Computed values

wurtzite TeZn was studied in DFT (PBEsol), where its cell volume per atom equals 27.9 Å^3/atom. Measurements on TeZn (P63mc) find a volume of 27.59 Å³/atom (diffraction).
K$_{3}$O$_{9}$SbTa$_{2}$ (P$\bar{3}$m1, trigonal) was studied in DFT (PBEsol), where its compression modulus equals 189 GPa.
GeSc$_{2}$Te (P6$_{3}$/mmc, hexagonal) (ε_[11$\bar{2}$0] = +2.4%, uniaxial) was studied in MACE-MPA-0 (machine-learned potential), where its lowest zone-center optical phonon frequency (negative if imaginary) equals 72.98 cm⁻¹.
Within MS1, Ni2B (I4/mcm) is found to have a cell volume per atom of 8.5 Å^3/atom. Experiment gives Ni2B (I4/mcm) a volume of 8.82 Å³/atom (diffraction).
CaO$_{6}$SrTeZn (Cm, monoclinic) was studied in r²SCAN+D3(BJ)-ATM, where its electron effective mass m* equals 0.41 m₀.
AlAu$_{4}$ZnZr$_{2}$ (P$\bar{3}$m1, trigonal) was studied in hybrid DFT (HSE06), where its formation energy from the elements equals -0.55 eV atom⁻¹.
Within rev-vdW-DF2, Li2IrSb (F-43m) is found to have a compression modulus of 95 GPa.
Within vdW-DF-cx, CuK$_{4}$O$_{2}$RbS (P4/mmm, tetragonal) is found to have a calculated bandgap energy of 1.26 eV.